DFT results

crystal	symmetry	case	expt.	method	result
InGaSeTe	-	nanosheet	-	DFT (PBE)	cell parameter a 4.090 Å; mean nearest-neighbor separation 2.658 Å; geometric thickness (center to center of the outermost atoms) 5.233 Å; average distance from Ga to its 4 nearest neighbors 2.603 Å
Ag2In3	-	film with its surfaces parallel to the (0001) planes, about 12 Å thick	-	DFT (PBEsol)	cell parameter a 4.693 Å; mean nearest-neighbor separation 2.863 Å; geometric thickness (center to center of the outermost atoms) 10.07 Å
TiNbN2	Pmm2	C substitutional on N (next to 4 Nb and 2 Ti), 12.5% C	-	DFT (PBE)	cell parameter a 2.792 Å; b-axis length 2.946 Å; unit-cell edge length c 5.102 Å; ⟨d⟩ from the doped site to its 6 NNs 2.207 Å; change in average atomic volume 0.935 %
SnSi7	P-43m	B substituting for Si (next to 4 Si), 1 in 28	-	DFT (PBE)	cell parameter a 5.558 Å; ⟨d⟩ from the doped site to its 4 NNs 2.091 Å; change in average atomic volume -2.893 %
Al5P3As2	Imm2	-	-	DFT (PBEsol)	cell parameter a 3.927 Å; b-axis length 19.63 Å; unit-cell edge length c 5.544 Å; density ρ 2.934 g cm⁻³; mean nearest-neighbor separation 2.384 Å; shortest interatomic distance d_min 2.369 Å
TiPdSi2	Pmc2_1	-	-	DFT (PBEsol)	cell parameter a 3.726 Å; b-axis length 4.757 Å; unit-cell edge length c 6.532 Å; density ρ 6.036 g cm⁻³; mean nearest-neighbor separation 2.440 Å; shortest interatomic distance d_min 2.434 Å
kieserite-type MgH2SeO5	-	Ga substitutional on Mg, 1 in 4	-	DFT (PBEsol)	cell parameter a 6.871 Å; b-axis length 8.220 Å; unit-cell edge length c 7.638 Å; ⟨d⟩ from the doped site to its 6 NNs 2.035 Å; change in average atomic volume 0.188 %
Ga7AsSb6	Cm	P substitutional on Sb (site 3 of 6), 1 in 18	-	r2SCAN meta-GGA	cell parameter a 7.397 Å; b-axis length 4.271 Å; unit-cell edge length c 24.51 Å; ⟨d⟩ from the doped site to its 4 NNs 2.423 Å; change in average atomic volume -1.664 %
Ru3Pt	Pmm2	Zn substitutional on Pt, 25% Zn	-	r2SCAN meta-GGA	cell parameter a 2.733 Å; b-axis length 4.319 Å; unit-cell edge length c 4.704 Å; ⟨d⟩ from the doped site to its 12 NNs 2.697 Å; change in average atomic volume -0.666 %
LaScTe	P4/nmm	-	-	DFT (PBE)	cell parameter a 4.434 Å; unit-cell edge length c 8.584 Å; density ρ 6.129 g cm⁻³; mean nearest-neighbor separation 3.139 Å; shortest interatomic distance d_min 3.079 Å
Y4Sb2S3	P-6m2	-	-	r2SCAN meta-GGA	cell parameter a 8.437 Å; unit-cell edge length c 4.033 Å
alpha-SnO	-	under -0.75% of biaxial strain in the (001) plane	unstrained SnO (tetragonal PbO (B10) type, P4/nmm): a = 3.804, c = 4.826 Å	PBE+D3(BJ)	cell parameter a 3.808 Å; unit-cell edge length c 4.785 Å
corderoite (Hg3S2Cl2)	I2_13	-	a = 8.94 Å (cubic)	r2SCAN meta-GGA	cell parameter a 9.051 Å
GaB2P3	P2_1	Ge substitutional on Ga, 1 in 4	-	DFT (PBE)	cell parameter a 3.375 Å; b-axis length 5.596 Å; unit-cell edge length c 9.300 Å; ⟨d⟩ from the doped site to its 4 NNs 2.348 Å; change in average atomic volume 0.039 %
zinc-blende BN	-	-	a = 3.615 Å (zinc blende, high-pressure form)	DFT (PBE)	cell parameter a 3.625 Å
TiSe	Pnma	-	a = 6.462, b = 3.494, c = 6.222 Å (diffraction, on the paper's own axes)	DFT (PBEsol)	cell parameter a 6.397 Å; b-axis length 3.410 Å; unit-cell edge length c 6.174 Å
ZnTe	F-43m	-	a = 6.101 Å (zincblende, 298 K), density = 5.636 g/cm³ (300 K)	DFT (PBEsol)	cell parameter a 6.070 Å; density ρ 5.732 g cm⁻³; mean nearest-neighbor separation 2.628 Å; average distance from Zn to its 4 nearest neighbors 2.628 Å
MgZn3O4	Amm2	-	-	DFT-LDA	cell parameter a 3.231 Å; b-axis length 7.700 Å; unit-cell edge length c 7.690 Å
Si4C3Ge	Pm	-	-	DFT (PBEsol)	cell parameter a 5.406 Å; b-axis length 3.187 Å; unit-cell edge length c 5.787 Å; conventional-cell β 90.32 °
HfSnO4	Cmmm	Y substitutional on Hf, under -0.8% of biaxial strain in the (010) plane ({110} on the underlying tetragonal axes), 1 in 4	-	DFT (PBEsol)	cell parameter a 6.720 Å; b-axis length 6.962 Å; unit-cell edge length c 3.169 Å; ⟨d⟩ from the doped site to its 6 NNs 2.187 Å; change in average atomic volume 1.525 %
HfZrO4	I4_1/a	-	-	DFT-LDA	cell parameter a 5.014 Å; unit-cell edge length c 10.19 Å; density ρ 8.654 g cm⁻³; mean nearest-neighbor separation 2.054 Å; shortest interatomic distance d_min 2.050 Å
Sc2In3Al2N7	R3m	O substituting for N (site 2 of 7), 14.3% O	-	r2SCAN meta-GGA	cell parameter a 3.140 Å; unit-cell edge length c 56.21 Å; change in average atomic volume 3.141 %
Al3GaAs4	P-43m	Zn substitutional on Ga, 1 in 4	-	DFT (PBEsol)	cell parameter a 5.673 Å; ⟨d⟩ from the doped site to its 4 NNs 2.440 Å; change in average atomic volume -0.198 %
Cd2HgS2Te	P3m1	P substituting for S (next to 3 Cd and 1 Hg), 1 in 8	-	r2SCAN meta-GGA	cell parameter a 4.280 Å; unit-cell edge length c 10.76 Å; ⟨d⟩ from the doped site to its 4 NNs 2.479 Å; change in average atomic volume -0.737 %